Ti<sub>2</sub>AlN (P6<sub>3</sub>/mmc, No. 194), at a pressure of 10 GPa | PET-OMAD-S (machine-learned potential) | average volume per atom 12 A^3/atom
SrAl4 (Fmmm) | PET-OMAD-S (machine-learned potential) | average volume per atom 22 A^3/atom
NaCl-type scandium monophosphide | DFT-PBEsol | average volume per atom 18 A^3/atom [experiment: volume 18.74 Å³/atom (diffraction)]
rock-salt hafnium(III) nitride | DFT-r2SCAN | average volume per atom 11 A^3/atom [experiment: volume 11.53 Å³/atom (diffraction)]
HfMoCN (P3m1) | PET-OMAD-S (machine-learned potential) | average volume per atom 11 A^3/atom
clausthalite (lead monoselenide), at a pressure of 8 GPa | GFN1-xTB (tight binding) | average volume per atom 24 A^3/atom [experiment: PbSe (Fm-3m) at ambient pressure: volume 28.67 Å³/atom (298 K, diffraction)]
ScCuSn (F-43m, No. 216) | rSCAN | average volume per atom 20 A^3/atom
WRuN (R3m, No. 160) | DFT (LDA) | average volume per atom 11 A^3/atom
Au (Fm-3m) | DFT-PBE | average volume per atom 18 A^3/atom [experiment: volume 16.96 Å³/atom (diffraction)]
CuWAl<sub>6</sub> (P4/mmm, No. 123) | DFT-r2SCAN | average volume per atom 15 A^3/atom
dhcp metallic silver, initial space group P63/mmc | PBE+D3(BJ) | average volume per atom 17 A^3/atom [experiment: volume 18.04 Å³/atom (diffraction)]
Hf2ZrB6 (R-3m) | PET-OMAD-S (machine-learned potential) | average volume per atom 10 A^3/atom
CaPbTe<sub>2</sub> (P4/mmm, No. 123) | DFT-PBEsol | average volume per atom 33 A^3/atom
K<sub>2</sub>PdBr<sub>4</sub> (dipotassium tetrabromopalladate) (P4/mmm, No. 123), uniaxial strain ε = +3% along [001] | WC | average volume per atom 34 A^3/atom [experiment: unstrained K2PdBr4 (P4/mmm): volume 33.79 Å³/atom (diffraction)]
sphalerite zinc monoselenide | DFT (LDA) | average volume per atom 22 A^3/atom [experiment: volume 22.76 Å³/atom (diffraction)]
YRu<sub>2</sub>Si<sub>2</sub> (I4/mmm, No. 139) | DFT-r2SCAN | average volume per atom 17 A^3/atom
fcc calcium metal (Fm-3m, No. 225), ε<sub>biax</sub> = -4.5% in the (001) plane | DFT-PBEsol | average volume per atom 39 A^3/atom [experiment: unstrained Ca (Fm-3m): volume 43.63 Å³/atom (299 K, diffraction)]
HfTaC2 (P4/nmm), 2 + 2 superlattice | DFT-PBEsol | average volume per atom 12 A^3/atom
magnesite (magnesium carbonate), at a pressure of 9 GPa | DFT-PBEsol | average volume per atom 9 A^3/atom [experiment: MgCO3 (R-3c) at ambient pressure: volume 9.32 Å³/atom (diffraction)]
VMo<sub>2</sub>B<sub>6</sub> (R-3m, No. 166) | DFT-PBEsol | average volume per atom 8 A^3/atom
Ga3Ni2 (P-3m1) | DFT-PBE | average volume per atom 14 A^3/atom [experiment: volume 13.89 Å³/atom (diffraction)]
TaGe (P6<sub>3</sub>/mmc, No. 194) | DFT (LDA) | average volume per atom 21 A^3/atom
CdPbS<sub>2</sub> (P-4m2, No. 115) | MS2 | average volume per atom 30 A^3/atom
zinc-blende cadmium(II) selenide | DFT-PBEsol | average volume per atom 28 A^3/atom [experiment: CdSe (P63mc): volume 28.05 Å³/atom (diffraction)]
HfMoN (P3m1, No. 156) | DFT (LDA) | average volume per atom 13 A^3/atom
B20 PtAl (P213), at 7.5 GPa | DFT-PBEsol | average volume per atom 14 A^3/atom
KInSe2 (I4/mcm) | DFT-PBEsol | average volume per atom 28 A^3/atom [experiment: KInSe2 (C2/c): volume 31.17 Å³/atom (diffraction)]
wurtzite aluminium nitride, ε<sub>biax</sub> = +1% in the (10-10) plane | PBE+D3(BJ) | average volume per atom 11 A^3/atom [experiment: unstrained AlN (P63mc): volume 10.43 Å³/atom (diffraction)]
NbC (columbium carbide) (Pm-3m, No. 221) | MS2 | average volume per atom 14 A^3/atom [experiment: NbC (Fm-3m): volume 11.16 Å³/atom (diffraction)]
Na<sub>4</sub>HCl<sub>3</sub> (Pm-3m, No. 221) | PET-OMAD-S (machine-learned potential) | average volume per atom 21 A^3/atom
Sc2InN3 (I4/mmm), -2.4% uniaxial strain along [001] | PET-OMAD-S (machine-learned potential) | average volume per atom 12 A^3/atom
BaAu2 (P6/mmm) | DFT-PBEsol | average volume per atom 27 A^3/atom [experiment: volume 27.44 Å³/atom (diffraction)]